Calculated properties

Eu$_{2}$O$_{2}$Se (P$\bar{3}$m1, no. 164), uniaxial [11$\bar{2}$0] strain of +4.5%
functional: DFT-PBEsol
DOS near E$_{F}$ (about ±0.2 eV): 1.931 states/eV per atom
spin polarization near E$_{F}$: 98.47 %
maximum spin magnetic moment on a single atom: 6.119 μB
strain energy per atom: 10.86 meV atom⁻¹
uniaxial stress (tension positive): 4.359 GPa

Cu4AgAl5 (P4/mmm)
functional: r2SCAN+SOC
DOS near E$_{F}$ (about ±0.2 eV): 0.302 states/eV per atom

In4Bi (P-3m1), +3.6% shear strain between [0001] and [11-20]
functional: PBEsol+D3(BJ)
DOS near E$_{F}$ (about ±0.2 eV): 0.417 states/eV per atom
strain energy per atom: 1.113 meV atom⁻¹
shear stress component: 0.359 GPa

SrPt2B2 (Fddd)
functional: DFT (LDA)
DOS near E$_{F}$ (about ±0.2 eV): 0.436 states/eV per atom

WC-type VC
functional: HSE03
DOS near E$_{F}$ (about ±0.2 eV): 0.216 states/eV per atom
spin polarization near E$_{F}$: 17.67 %
maximum spin magnetic moment on a single atom: 0.898 μB

ZrMo$_{2}$SiC$_{4}$ (P3m1, no. 156)
functional: DFT-r2SCAN
DOS near E$_{F}$ (about ±0.2 eV): 0.324 states/eV per atom

CaSc$_{2}$FeSe$_{6}$ (R$\bar{3}$, no. 148)
functional: WC
DOS near E$_{F}$ (about ±0.2 eV): 0.694 states/eV per atom
spin polarization near E$_{F}$: 21.27 %
maximum spin magnetic moment on a single atom: 2.951 μB

FeB$_{2}$ (P6/mmm, no. 191)
functional: BLYP
remark: doubtful: it relaxed to a cell whose proportions differ from the given one's by over 8%
DOS near E$_{F}$ (about ±0.2 eV): 1.004 states/eV per atom
⟨v$_{F}$⟩: 2.048 10⁵ m/s
spin polarization near E$_{F}$: -59.32 %
maximum spin magnetic moment on a single atom: 0.889 μB

LaRuPbSi (P21/m)
functional: DFT-HSE06
DOS near E$_{F}$ (about ±0.2 eV): 0.294 states/eV per atom

TiGaBr$_{6}$ (R$\bar{3}$, no. 148)
functional: DFT-PBEsol
DOS near E$_{F}$ (about ±0.2 eV): 0.308 states/eV per atom

MnRu$_{2}$Sb (Fm$\bar{3}$m, no. 225)
functional: DFT (LDA)
DOS near E$_{F}$ (about ±0.2 eV): 0.662 states/eV per atom
⟨v$_{F}$⟩: 2.718 10⁵ m/s
spin polarization near E$_{F}$: 96.31 %
maximum spin magnetic moment on a single atom: 3.292 μB
observed: ordered moment = 4.4 μB (for Mn, neutron diffraction)

C15 CaPd2 (Fd-3m)
functional: DFT-r2SCAN
DOS near E$_{F}$ (about ±0.2 eV): 0.505 states/eV per atom

Hf$_{2}$Co$_{3}$Ni$_{4}$ (C2/m, no. 12), -1.6% equibiaxial strain in (010)
functional: DFT-PBEsol
DOS near E$_{F}$ (about ±0.2 eV): 0.919 states/eV per atom
spin polarization near E$_{F}$: -20.97 %
maximum spin magnetic moment on a single atom: 0.890 μB
strain energy per atom: 7.101 meV atom⁻¹
average in-plane stress (tensile positive): -5.810 GPa

LaPd$_{4}$Zn (P$\bar{6}$m2, no. 187)
functional: DFT-PBEsol
DOS near E$_{F}$ (about ±0.2 eV): 0.435 states/eV per atom
total-energy difference E − E_Cmmm: 71.86 meV atom⁻¹

Y$_{5}$As (R$\bar{3}$m, no. 166)
functional: optPBE-vdW
DOS near E$_{F}$ (about ±0.2 eV): 1.330 states/eV per atom

Heusler NbCo$_{2}$Al, under 8 GPa pressure
functional: DFT-HSE06
DOS near E$_{F}$ (about ±0.2 eV): 0.135 states/eV per atom
spin polarization near E$_{F}$: 96.57 %
maximum spin magnetic moment on a single atom: 1.310 μB
observed: NbCo2Al (Fm-3m) at ambient pressure: ordered moment = 0.67 μB (for Co)

CrS (P63/mmc)
functional: DFT-HSE06
remark: not the ground state; doubtful
DOS near E$_{F}$ (about ±0.2 eV): 0.306 states/eV per atom

Ga$_{3}$As$_{2}$Sb (P$\bar{3}$m1, no. 164), lattice parameters set to In$_{3}$As$_{2}$Sb values
functional: DFT-HSE06
DOS near E$_{F}$ (about ±0.2 eV): 0.442 states/eV per atom

Ge$_{2}$Si$_{5}$C (P3m1, no. 156), under 3 GPa pressure
functional: M11-L
DOS near E$_{F}$ (about ±0.2 eV): 0.054 states/eV per atom

Ag$_{2}$S$_{3}$ (R$\bar{3}$m, no. 166)
functional: SOGGA
DOS near E$_{F}$ (about ±0.2 eV): 0.466 states/eV per atom

anti-CdI2-type Ti$_{2}$O, uniaxial [1$\bar{1}$00] strain of -1%
functional: DFT-r2SCAN
DOS near E$_{F}$ (about ±0.2 eV): 0.326 states/eV per atom
⟨v$_{F}$⟩: 4.207 10⁵ m/s
strain energy per atom: 1.261 meV atom⁻¹
uniaxial stress (tension positive): -2.976 GPa

Ta$_{5}$W$_{3}$ (R32, no. 155), uniaxial [0001] strain of +1%
functional: OFR2
DOS near E$_{F}$ (about ±0.2 eV): 1.069 states/eV per atom

GdPd$_{2}$In$_{3}$ (P6/mmm, no. 191)
functional: DFT-PBEsol
DOS near E$_{F}$ (about ±0.2 eV): 0.609 states/eV per atom
spin polarization near E$_{F}$: -31.17 %
maximum spin magnetic moment on a single atom: 7.013 μB

MoRuGe (P-6m2)
functional: r2SCAN+rVV10
DOS near E$_{F}$ (about ±0.2 eV): 0.327 states/eV per atom
⟨v$_{F}$⟩: 5.696 10⁵ m/s

Hf$_{3}$Zr$_{3}$CoSb$_{2}$ (P$\bar{6}$2m, no. 189)
functional: DFT-r2SCAN
DOS near E$_{F}$ (about ±0.2 eV): 0.702 states/eV per atom
Voigt–Reuss–Hill shear modulus: 76.97 GPa
Young's modulus E in the Hill approximation: 192.2 GPa
C$_{11}$: 227.4 GPa
C$_{12}$: 88.55 GPa
C$_{13}$: 80.61 GPa

Ru$_{2}$Al$_{3}$ (I4/mmm, no. 139), uniaxial [100] strain of -0.75%
functional: DFT-PBEsol
remark: doubtful: the average over energy may be far from the value at the Fermi level itself, and can even change the other way
DOS near E$_{F}$ (about ±0.2 eV): 0.272 states/eV per atom

NbRe$_{2}$S$_{2}$Se$_{4}$ (P3m1, no. 156)
functional: rev-vdW-DF2
DOS near E$_{F}$ (about ±0.2 eV): 0.879 states/eV per atom

FePt$_{5}$ (P4/mmm, no. 123)
functional: DFT (LDA)
DOS near E$_{F}$ (about ±0.2 eV): 1.389 states/eV per atom
spin polarization near E$_{F}$: 7.88 %
maximum spin magnetic moment on a single atom: 2.751 μB

UV$_{2}$O$_{6}$ (C2/m, no. 12)
functional: OFR2
remark: doubtful
DOS near E$_{F}$ (about ±0.2 eV): 0.573 states/eV per atom
spin polarization near E$_{F}$: 100 %

Mg$_{4}$LaAl$_{3}$ (P4/mmm, no. 123), -1% equibiaxial strain in (100)
functional: DFT (LDA)
DOS near E$_{F}$ (about ±0.2 eV): 0.360 states/eV per atom

infinite-layer LaNiO$_{2}$, uniaxial [001] strain of +2.4%
functional: DFT-HSE06
DOS near E$_{F}$ (about ±0.2 eV): 0.069 states/eV per atom
spin polarization near E$_{F}$: 71.83 %
maximum spin magnetic moment on a single atom: 1.020 μB
strain energy per atom: 5.641 meV atom⁻¹
uniaxial stress (tension positive): 5.550 GPa

VAu (P4/mmm, no. 123)
functional: DFT-PBEsol
DOS near E$_{F}$ (about ±0.2 eV): 1.245 states/eV per atom
⟨v$_{F}$⟩: 3.452 10⁵ m/s
Voigt–Reuss–Hill shear modulus: 76.62 GPa
Young's modulus E in the Hill approximation: 204.1 GPa
C$_{11}$: 313.7 GPa
C$_{12}$: 111.8 GPa